Calculated properties

[GGA-PBEsol] rhombohedral HfO6SnZn2 (R3, rhombohedral): cell length a = 5.273 angstrom, unit-cell parameter c = 14.18 angstrom, theoretical density = 7.646 g cm⁻³, average nearest-neighbour interatomic distance = 2.000 angstrom, avg. distance from Zn to its 3 NNs = 1.989 angstrom
[r2SCAN meta-GGA] orthorhombic BaHf2O6Sn (Pmm2, orthorhombic), F_O defect (4-fold site), 16.7% F: cell length a = 4.121 angstrom, lattice parameter b = 8.252 angstrom, unit-cell parameter c = 4.263 angstrom, average nearest-neighbor distance at the 2-coordinate dopant site = 2.173 angstrom, relative change in mean atomic volume = 1.143 %
[GGA-PBE] trigonal BaGe2MgO8Sr2 (P-3m1, trigonal), N_O defect (2-fold site), 1 in 16: cell length a = 5.678 angstrom, unit-cell parameter c = 7.244 angstrom, average distance from the dopant atom to the nearest neighboring atom = 1.808 angstrom, relative change in mean atomic volume = 0.532 %
[GGA-PBE] orthorhombic magnesium silicon nitride (Pna21, orthorhombic): cell length a = 5.313 angstrom, lattice parameter b = 6.501 angstrom, unit-cell parameter c = 5.031 angstrom, theoretical density = 3.074 g cm⁻³, average nearest-neighbour interatomic distance = 1.837 angstrom, avg. distance from Mg to its 4 NNs = 2.108 angstrom [expt.: a = 5.272, b = 6.473, c = 4.986 Å (300 K, time-of-flight neutron powder diffraction, on the paper's own axes), density 3140 kg/m³, or 3.14 g/cm³ (ceramic, 300 K)]
[GGA-PBE] orthorhombic ordered Sn0.375Ge0.625 (Amm2, orthorhombic): cell length a = 4.323 angstrom, lattice parameter b = 8.613 angstrom, unit-cell parameter c = 12.28 angstrom
[PBE+D3(BJ)] orthorhombic NbS8W3 (Pmm2, orthorhombic), As_S defect (site 3 of 4), 1 in 16: cell length a = 3.201 angstrom, lattice parameter b = 11.89 angstrom, unit-cell parameter c = 5.550 angstrom, average nearest-neighbor distance at the 3-coordinate dopant site = 2.554 angstrom, relative change in mean atomic volume = -0.084 %
[GGA-PBEsol] Ga4PAs3 (Pmm2): cell length a = 3.966 angstrom, lattice parameter b = 7.934 angstrom, unit-cell parameter c = 5.591 angstrom
[GGA-PBE] tetragonal ordered NaReAs0.5P0.5 (P4mm, tetragonal), under +3% of biaxial strain in the (001) plane: cell length a = 4.085 angstrom, unit-cell parameter c = 7.030 angstrom